First-principles data

tantalum(IV) sulfide in R3̄m, 2D form, 1-layer-thick film by LDA → work function φ 5.30 eV [experiment: TaS2 (P63/mmc): work function 5.6 eV]